First-principles data

compound & space group & theory & atomic volume [Å³/atom] & lab value \\
\hline
Cu$_{3}$PS$_{4}$ & No. 215 & HSE06 & 17.6 & Cu3PS4 (Pmn21): volume 17.52 Å³/atom (diffraction) \\
AgGa2BiTe2 & I-4m2 & LDA & 29.4 & - \\
Li$_{2}$HfP$_{2}$ & No. 164 & HSE06 & 16.7 & - \\
Zr$_{3}$Se$_{4}$Te$_{2}$ & No. 156 & r2SCAN+D3(BJ) & 27.3 & - \\